Simulation summary

r2SCAN+rVV10 gives litharge (PbO) a volume per atom of 19.9 Å³ per atom. In the lab, PbO (P4/nmm) shows a volume of 19.88 Å³/atom (300 K, diffraction).